We ran HSE on InGa3PSb2As [Pmm2] and found that its highest zone-center phonon frequency of the computed cell is 317.6 cm^-1 and its formation energy referenced to the Pmm2 phases of InGa3PAs3 and InGa3PSb3 is 33.16 meV per atom.

When LaNaSe2 [No. 166] is calculated with r²SCAN, the mean atomic volume is 28.6 A^3/atom.

When CdZn3SeTe3 [Amm2] (-0.5% biaxial strain in the (010) plane) is calculated with LDA, the strain-induced change in total energy is 0.423 meV per atom and the average in-plane stress (tensile positive) is -0.508 GPa.

We ran GGA-PBEsol on FeB-type HfSi (external pressure of 2.5 GPa) (remark: without LO-TO splitting) and found that its highest Γ-point phonon frequency is 422 cm^-1.

We ran mBEEF on GaNiPdZr [No. 216] and found that its computed electronic band gap is 0.00 eV.

We ran PET-MAD-S 1.6 (machine-learned potential) on Cu3YCa2 [No. 123] and found that its lowest ω_opt(Γ) (< 0 if imaginary) is 59.12 cm^-1.

We ran LMBJ on HgAuCsTe2 [No. 67] and found that its computed electronic band gap is 1.29 eV.

We ran HSE on RbCsC2N2 [No. 25] and found that its highest zone-center phonon frequency of the computed cell is 2177 cm^-1.

When BeNaAs [No. 194] is calculated with LDA, the computed electronic band gap is 1.20 eV.

We ran GGA-PBEsol on Rb2PdAsP [P21/m] (-2.4% biaxial strain in the (001) plane) (remark: doubtful) and found that its static εr is 12.1.

When MoNiSi2 [P4/nmm] is calculated with HSE, the bulk modulus B is 215 GPa.

When AlAgMg2S4 [No. 121] is calculated with GGA-PBEsol, the elastic tensor component C13 is 57.07 GPa, the elastic tensor component C33 is 76.85 GPa, the elastic tensor component C44 is 26.82 GPa, the νH is 0.364, the longitudinal wave velocity of the polycrystalline aggregate is 5.509 km/s and the shear sound speed (polycrystalline) is 2.547 km/s.

We ran GGA-PBEsol on Cd5ZnNi4Pd2 [No. 139] (external pressure of 4.5 GPa) and found that its lowest ω_opt(Γ) (< 0 if imaginary) is 80.87 cm^-1.

Measurements on unstrained SiC (8-layer polytype, P63mc) find a volume of 10.34 Å³/atom (diffraction). When 8H-SiC [P63mc] (+1.5% uniaxial strain along [1-100]) is calculated with r²SCAN, the mean atomic volume is 10.4 A^3/atom.

When GePb8C [No. 160] is calculated with r²SCAN, the theoretical density is 8.262 g/cm^3, the nearest-neighbor distance averaged over all atoms is 2.723 Å, the unit cell dimension a is 4.543 Å, the c-axis length is 58.79 Å and the mean radius of the first coordination shell around the lead site is 2.890 Å.

When PbZrMgO5 [No. 2] is calculated with GGA-PBEsol (remark: doubtful), the hole eff. mass (directional harmonic avg.) is 2.407 m_0.

We ran r²SCAN on CaTe [P63/mmc] (+1% uniaxial strain along [1-100]) (remark: without LO-TO splitting) and found that its highest Γ-point phonon frequency is 251 cm^-1.

When CoTi2 [No. 140] is calculated with EAM (force field) (remark: doubtful: it relaxed to a cell whose proportions differ from the given one's by over 8%), the highest zone-center phonon frequency of the computed cell is 340.9 cm^-1.

We ran HSE on Ga3AlN2As2 [P3m1] and found that its average DOS within approximately ±0.2 eV of the Fermi level is 0.087 states/eV per atom.

When CuTa [No. 65] (lattice fixed to that of TaAl) is calculated with r²SCAN, the computed electronic band gap is 0.00 eV.

When Re2CoSn3 [Cmmm] is calculated with revTPSS, the average DOS within approximately ±0.4 eV of the Fermi level is 0.922 states/eV per atom.

We ran HSE on Ag5Cu4 [I4/mmm] and found that its computed electronic band gap is 0.00 eV.

We ran HSE on In4Sb3Bi [No. 215] and found that its computed electronic band gap is 0.00 eV.

We ran MACE-MPA-0 (machine-learned potential) on LuSbO4 [No. 13] and found that its lowest ω_opt(Γ) (< 0 if imaginary) is 98.47 cm^-1.